First-principles data

MACE-MPA-0+D3(BJ) (machine-learned potential) gives Al2 Ba1 Hf1 O6 [P4/mmm] an atomic volume of 10.6 A^3/atom.

DFT (LDA) predicts that Hf3Sn3N8 [R3] (remark: doubtful: it includes the strain energy of another functional's geometry) has a ΔEf of -0.81 eV atom⁻¹.

HSEsol predicts that a sheet of WMoS4 has a calculated bandgap of 2.41 eV.

DFT-PBE gives WC-type CrC [P-6m2] a frequency of the lowest Γ-point optical mode (negative values denote imaginary frequencies) of 540.5 cm⁻¹.

DFT-PBE gives Lu1 Na1 O2 [R-3m] a mass density of 7.035 g/cc, a mean nearest-neighbor separation of 2.327 Å, a unit cell dimension a of 3.354 Å, a c of 16.72 Å and an average Na-site bond length (6 nearest neighbors) of 2.522 Å. Measurements on it find a = 3.334, c = 16.549 Å (powder XRD).

LDA+SOC predicts that Se4 Ta1 W1 [P-6m2] has a near-Fermi-level density of states (DOS, window half-width ≈ 0.2 eV) of 0.415 states/eV per atom.

MACE-MPA-0 (machine-learned potential) gives Cd6 S2 Se3 Te1 [P31m] (-1.2% uniaxial deformation along [0001]) an atomic volume of 29.6 A^3/atom.

PET-OMAD-S+D3(BJ) (machine-learned potential) predicts that Al2 S1 Se1 [P-6m2] (under biaxial strain of -2.25% in the (0001) plane, other dimensions fixed) has an E(ε) − E(0) of 9.348 meV per atom and a direction-averaged in-plane stress σip (positive for tension) of -3.192 GPa.

PBE+D3(BJ) gives In1 Te3 Tl1 [R3m] a near-Fermi-level density of states (DOS, window half-width ≈ 0.2 eV) of 0.493 states/eV per atom.

SevenNet-0 (machine-learned potential) gives ZnSe [P63mc] (on the lattice of ZnS) (remark: without LO-TO splitting) a maximum zone-center phonon frequency (no LO-TO splitting) of 241 cm⁻¹. In the lab, unstrained ZnSe (zinc blende, F-43m) shows a highest zone-centre phonon of 205 cm⁻¹ (powder, 300 K, Raman scattering).

PW91 gives CoCu3In4 [P3m1] a near-Fermi-level density of states (DOS, window half-width ≈ 0.2 eV) of 0.687 states/eV per atom, a DOS spin polarization near EF of -42.71 % and a largest single-site spin moment (m_max) of 1.272 μB.

DFT-PBE predicts that Cl5 Cs3 Zn1 [I4/mcm] (-1.5% uniaxial deformation along [110]) has an electron band mass of 0.43 m₀.

DFT-PBE gives C2 Ge1 Pb1 [P-4m2] (+2% uniaxial deformation along [110]) an E(ε) − E(0) of 2.975 meV per atom and a uniaxial stress σ (positive in tension) of 3.071 GPa.

DFT-PBEsol gives Fe1 Mn1 Ni6 [P4/mmm] (under biaxial strain of +2.4% in the (110) plane) an atomic volume of 11.1 A^3/atom.

DFT-PBE gives monoclinic aluminum niobate [C2/m] (under biaxial strain of -1.5% in the (001) plane) an E(ε) − E(0) of 6.324 meV per atom and a direction-averaged in-plane stress σip (positive for tension) of -5.726 GPa.

optB88-vdW gives Mo3 Te8 W1 [Pmm2] (-1% uniaxial deformation along [001]) (remark: doubtful) a reciprocal of the direction-averaged inverse hole effective mass of 1.442 m₀.